Simulation summary

Within DFT (r2SCAN), a Hf_Sc center (12-fold site) in ZnSc6Sb2 (#189) (16.7% Hf) is found to have a unit-cell edge length a of 7.705 angstrom, a c of 3.906 angstrom, a doped-site bond distance d_avg, averaged over the 12 nearest neighbours of 3.144 angstrom and a relative variation of the volume per atom of -1.319 %.

Within DFT (r2SCAN), Cd substituting for Ag in Pd6AgSb (P4/mmm) (1 in 4) is found to have a unit-cell edge length a of 5.610 angstrom, a c of 4.033 angstrom, a doped-site bond distance d_avg, averaged over the 12 nearest neighbours of 2.828 angstrom and a relative variation of the volume per atom of 0.341 %.

A Cu_Co center in SnCoF6 (#148) (1 in 4) was studied in DFT (r2SCAN), where its unit-cell edge length a equals 5.155 angstrom, its c equals 13.85 angstrom, its doped-site bond distance d_avg, averaged over the 6 nearest neighbours equals 2.029 angstrom and its relative variation of the volume per atom equals -0.377 %.

Within DFT (r2SCAN), a Nb_Sc center in ScLaMg6 (#123) (1 in 4) is found to have a unit-cell edge length a of 5.147 angstrom, a c of 7.302 angstrom, a doped-site bond distance d_avg, averaged over the 8 nearest neighbours of 2.983 angstrom and a relative variation of the volume per atom of -1.500 %.

Within DFT (PBEsol), L12-ordered Pt3Cr is found to have a unit-cell edge length a of 3.861 angstrom, a density ρ of 18.39 g/cm3, a mean nearest-neighbour (NN) spacing of 2.730 angstrom and an average distance d_avg from Cr to the 12 nearest atoms of 2.730 angstrom. When Pt3Cr (Pm-3m) is measured, a = 3.874 Å (quoted Cr-Cr distance along the cube edge).

A Ga_Sn center in SnAg2BeS4 (#121) (1 in 4) was studied in DFT (r2SCAN), where its unit-cell edge length a equals 5.213 angstrom, its c equals 12.21 angstrom, its doped-site bond distance d_avg, averaged over the 4 nearest neighbours equals 2.299 angstrom and its relative variation of the volume per atom equals -1.962 %.

Sn3PdSr (#107) was studied in DFT (r2SCAN), where its unit-cell edge length a equals 4.833 angstrom and its c equals 11.28 angstrom. Measurements on it find a = 4.793 Å (X-ray powder diffraction).

Within DFT (r2SCAN), a N_O center (site 2 of 3) in Ti2LaKO6 (#123) (4.17% N) is found to have a unit-cell edge length a of 3.910 angstrom, a c of 7.864 angstrom, a doped-site bond distance d_avg, averaged over the 2 nearest neighbours of 2.000 angstrom and a relative variation of the volume per atom of 0.529 %.

Within DFT (r2SCAN), S substituting for O (next to 2 Ge and 1 Sn) in SnGeO4 (Cmmm) (1 in 16) is found to have a unit-cell edge length a of 6.435 angstrom, a b-axis length of 6.788 angstrom, a c of 3.090 angstrom, a doped-site bond distance d_avg, averaged over the 3 nearest neighbours of 2.273 angstrom and a relative variation of the volume per atom of 5.400 %.

ordered MoS1.2Se0.8 (#8) was studied in r2SCAN+D3(BJ), where its unit-cell edge length a equals 12.79 angstrom, its b-axis length equals 3.224 angstrom, its c equals 14.45 angstrom, its density ρ equals 5.773 g/cm3, its mean nearest-neighbour (NN) spacing equals 2.429 angstrom and its conventional unit cell angle β equals 107.4 degrees.

Within DFT (PBEsol), InYSe2 (#160) is found to have a unit-cell edge length a of 4.044 angstrom, a c of 23.17 angstrom, a density ρ of 5.490 g/cm3, a mean nearest-neighbour (NN) spacing of 2.933 angstrom and an average distance d_avg from Se to the 3 nearest atoms of 2.845 angstrom.

Lu substituting for Sc in ScPd5Al4 (P4/mmm) (1 in 4) was studied in DFT (r2SCAN), where its unit-cell edge length a equals 3.063 angstrom, its c equals 15.96 angstrom, its doped-site bond distance d_avg, averaged over the 14 nearest neighbours equals 3.035 angstrom and its relative variation of the volume per atom equals 0.600 %.

A Ta_Zr center in Zn3NiZr2 (#194) (1 in 12) was studied in DFT (r2SCAN), where its unit-cell edge length a equals 5.105 angstrom, its c equals 8.245 angstrom, its doped-site bond distance d_avg, averaged over the 16 nearest neighbours equals 2.989 angstrom and its relative variation of the volume per atom equals -0.909 %.

Within r2SCAN+rVV10, S substituting for Se (site 2 of 2) in MoSeTe (Imm2) (1 in 8) is found to have a unit-cell edge length a of 3.413 angstrom, a b-axis length of 27.58 angstrom, a c of 5.890 angstrom, a doped-site bond distance d_avg, averaged over the 3 nearest neighbours of 2.414 angstrom and a relative variation of the volume per atom of -0.607 %.

A Pd_S center (3-fold site) in Sb2AsS2 (#12) (1 in 12) was studied in r2SCAN+rVV10, where its unit-cell edge length a equals 10.92 angstrom, its b-axis length equals 3.937 angstrom, its c equals 12.40 angstrom, its doped-site bond distance d_avg, averaged over the 3 nearest neighbours equals 2.670 angstrom and its relative variation of the volume per atom equals -1.568 %.

A Si_Ga center in GaRu2B (#11) (1 in 8) was studied in DFT (r2SCAN), where its unit-cell edge length a equals 2.955 angstrom, its b-axis length equals 5.928 angstrom, its c equals 5.562 angstrom, its doped-site bond distance d_avg, averaged over the 9 nearest neighbours equals 2.523 angstrom and its relative variation of the volume per atom equals -0.604 %.

Within DFT (PBEsol), Zn substituting for Al in Co4PtNiAl2 (C2/m) (1 in 8) is found to have a unit-cell edge length a of 8.148 angstrom, a b-axis length of 3.580 angstrom, a c of 7.101 angstrom, a doped-site bond distance d_avg, averaged over the 12 nearest neighbours of 2.545 angstrom and a relative variation of the volume per atom of 0.052 %.

Within r2SCAN+D3(BJ), Pd substituting for Ta (site 2 of 2) in 4Hb-TaSe2 (P63/mmc) (1 in 12) is found to have a unit-cell edge length a of 3.472 angstrom, a c of 25.18 angstrom, a doped-site bond distance d_avg, averaged over the 6 nearest neighbours of 2.661 angstrom and a relative variation of the volume per atom of 0.402 %.

Within DFT (r2SCAN), Cr substituting for V in VNbCSn (P-3m1) (1 in 8) (remark: doubtful) is found to have a unit-cell edge length a of 3.189 angstrom, a c of 13.44 angstrom, a doped-site bond distance d_avg, averaged over the 3 nearest neighbours of 2.055 angstrom and a relative variation of the volume per atom of 0.346 %.

BiAlMg2O6 (#146) was studied in DFT (r2SCAN), where its unit-cell edge length a equals 5.160 angstrom and its c equals 13.78 angstrom.

MgSc2CSb (P2/m) was studied in DFT (r2SCAN), where its unit-cell edge length a equals 4.340 angstrom, its b-axis length equals 4.568 angstrom and its c equals 4.561 angstrom.

A Na_Si center (next to 4 Hf and 4 Si) in hafnium disilicide (#15) (1 in 20) was studied in DFT (r2SCAN), where its unit-cell edge length a equals 3.697 angstrom, its b-axis length equals 14.52 angstrom, its c equals 3.667 angstrom, its doped-site bond distance d_avg, averaged over the 8 nearest neighbours equals 2.804 angstrom and its relative variation of the volume per atom equals 1.361 %.

Within DFT (r2SCAN), a Co_Ir center (5-fold site) in SnIr2LaGe (#67) (1 in 12) is found to have a unit-cell edge length a of 6.229 angstrom, a b-axis length of 6.247 angstrom, a c of 10.39 angstrom, a doped-site bond distance d_avg, averaged over the 5 nearest neighbours of 2.392 angstrom and a relative variation of the volume per atom of -1.106 %.

Within r2SCAN+rVV10, Ge3Sb2Se3Te3 (#8) is found to have a unit-cell edge length a of 7.048 angstrom, a b-axis length of 4.069 angstrom and a c of 20.90 angstrom.